Simulation summary

Formula	Symmetry	System	measured	Method	Remark	Result
NbMo3S7Se	No. 156	-	-	GFN1-xTB (tight binding)	doubtful: it relaxed to a cell whose proportions differ from the given one's by over 8%	average volume per atom 17.6 Å³/atom
In5P3As2	Cm	+2.4% uniaxial strain along [010]	In5P3As2 (alloy, F-43m): band gap = 0.93 eV (film, 4 K, photoluminescence)	PBEsol	doubtful: the gap is so narrow that the bands may be crossed or inverted	calculated minimum vertical band gap 0.091 eV